Simulation summary

At the DFT-PBE level, PbZrBa2O6 in Fm-3m (-1% biaxial strain in the (111) plane) shows a strain energy per atom of 2.448 meV per atom and a mean in-plane stress σ∥ (positive = tensile) of -2.495 GPa.
At the DFT-PBEsol level, ScGa4InN6 in P3m1 shows a computed E_gap of 1.0 eV.
At the MACE-MPA-0 (machine-learned potential) level, In4Te2SeS in Pm shows a formation energy from the elements of -0.4 eV per atom.
At the DFT-PBE level, NbZrHfN3 in I4mm (+1.6% biaxial strain in the (001) plane, other dimensions held) shows an average nearest-neighbor distance of 2.229 Å, a smallest first-neighbour distance of nitrogen of 2.160 Å and a maximum first-shell bond length around nitrogen of 2.379 Å.
At the PET-OMat-S (machine-learned potential) level, Ti2SiCN2 in P3m1 shows an atomic volume of 9 Å³/atom.
According to MACE-MPA-0+D3(BJ) (machine-learned potential), cubic Ag2O in Pn-3m has an atomic volume of 18 Å³/atom. Experimentally, it has a volume of 17.98 Å³/atom (diffraction).
According to GFN1-xTB (tight binding), W4SSe7 in P3m1 (+2% biaxial strain in the (0001) plane) has an atomic volume of 19 Å³/atom.
At the DFT-PBEsol level, a free-standing 2D crystal of Ge3Si3P4As2 (+2% biaxial strain in its plane) shows a computed minimum direct energy gap of 1.680 eV.
According to MACE-MPA-0 (machine-learned potential), Pd3CoSiGe3 in Pm has an atomic volume of 15 Å³/atom.
At the rev-vdW-DF2 level, SiTe2 in I-42d shows an atomic volume of 33 Å³/atom.
At the DFT (LDA) level, Zr2AgCuSi4 in P-4m2 (-0.5% uniaxial strain along [110]) shows an atomic volume of 15 Å³/atom.
According to DFT-PBEsol, SrSc2NbO6 in Pmc21 has a mass density of 5.163 g/cm³, an average nearest-neighbor distance of 2.105 Å, a lattice parameter a of 7.936 Å, a unit cell dimension b of 5.282 Å, a unit-cell parameter c of 5.623 Å and a ⟨d⟩ from the Nb site to its 6 NNs of 2.149 Å.
At the WC level, CaCu3V4O12 in Im-3 shows a near-Fermi-level density of states (DOS, window half-width ≈ 0.4 eV) of 0.363 states/eV per atom and a maximum atom-resolved spin moment of 0.053 μ_B.
According to DFT-PBEsol, Al2NiRu in P4/mmm (-3% biaxial strain in the (001) plane, other dimensions held) has an average nearest-neighbor distance of 2.477 Å, a smallest first-neighbour distance of ruthenium of 2.497 Å and a maximum first-shell bond length around ruthenium of 2.882 Å.
At the DFT-PBEsol level, NbTaN2 in P321 (-1.5% uniaxial strain along [1-100]) shows a computed E_gap of 0.0 eV.
At the DFT-r2SCAN level, YTiFe4 in F-43m (remark: doubtful) shows a near-Fermi-level density of states (DOS, window half-width ≈ 0.2 eV) of 0.375 states/eV per atom, an electron spin polarization in an energy window around EF of -29.96 % and a maximum atom-resolved spin moment of 2.395 μ_B.
According to DFT-r2SCAN, Ti7FeRb3O17 in Cm has a maximum atom-resolved spin moment of 4.120 μ_B.
According to DFT-PBE, tetrataenite (FeNi) has a near-Fermi-level density of states (DOS, window half-width ≈ 0.2 eV) of 0.636 states/eV per atom, an avg. Fermi velocity vF of 4.658 10⁵ m/s, an electron spin polarization in an energy window around EF of -45.52 % and a maximum atom-resolved spin moment of 2.630 μ_B. Experimentally, Fe0.5Ni0.5 (alloy, Fm-3m) has an ordered moment of 2.54 μB (single crystal, for Fe, 300 K, disordered, neutron scattering).
According to MACE-MPA-0 (machine-learned potential), SrPbSn2O6 in Pmm2 (remark: without LO-TO splitting) has an ω_max(Γ) of 694 cm⁻¹.
According to DFT-PBE, trirutile TiLi2F6 (remark: without LO-TO splitting) has an ω_max(Γ) of 674 cm⁻¹.
At the optB88-vdW level, BiNbSe4 in P-6m2 shows a formation energy from the elements of -0.3 eV per atom.
According to GW (G0W0@PBE), GaInN2 in P3m1 (+1% biaxial strain in the (10-10) plane) has a computed E_gap of 0.4 eV. Experimentally, In0.5Ga0.5N (alloy, wurtzite, P63mc) has a band gap of 1.75 eV (film, 295 K, optical absorption).
According to PET-MAD-S 1.6 (machine-learned potential), Li2PdAl in F-43m has a Hill-averaged shear modulus GH of 28.61 GPa, an E_VRH of 75.10 GPa, a stiffness matrix element C11 of 86.11 GPa, a stiffness matrix element C12 of 57.10 GPa, a stiffness matrix element C44 of 44.96 GPa and an isotropic Poisson ratio (VRH) of 0.312.
At the DFT-PBEsol level, ZrW2MoN4 in P3m1 shows a near-Fermi-level density of states (DOS, window half-width ≈ 0.2 eV) of 0.361 states/eV per atom.